Calculated properties

Li₆TaBiO₈ (Fmm2), -1% axial strain in the [010] direction / r2SCAN+SOC / calculated band gap: 2.66 eV
Cs₂PuO₂Cl₄ (C2/m) / SevenNet-0 (machine-learned potential) / volume: 32.0 Å³ per atom [lab value: volume 29.50 Å³/atom (141 K, diffraction)]
HfMnIrGe (F4̄3m) / DFT-LDA / shear modulus (Hill average): 79.58 GPa / Young's modulus (Hill average): 214.8 GPa / elastic constant C11: 374.3 GPa / elastic constant C12: 170.1 GPa / elastic constant C44: 67.29 GPa
VTe₂ (P6₃mc) / rev-vdW-DF2 / energy of formation: -0.30 eV per atom
Zn₃P₂O₈ (P1̄), -1.5% axial strain in the [010] direction / GW (G0W0@r2SCAN) / calculated smallest direct gap: 6.393 eV
In4AlP3Sb2 (Imm2) / r2SCAN meta-GGA / volume: 28.1 Å³ per atom
CaAu2Sn7 (I4/mmm) / r2SCAN meta-GGA / density of states within about 0.2 eV of the Fermi level: 0.425 states/eV per atom
NaHgF₃ (R3c) / vdW-DF3-opt2 / energy of formation: -2.06 eV per atom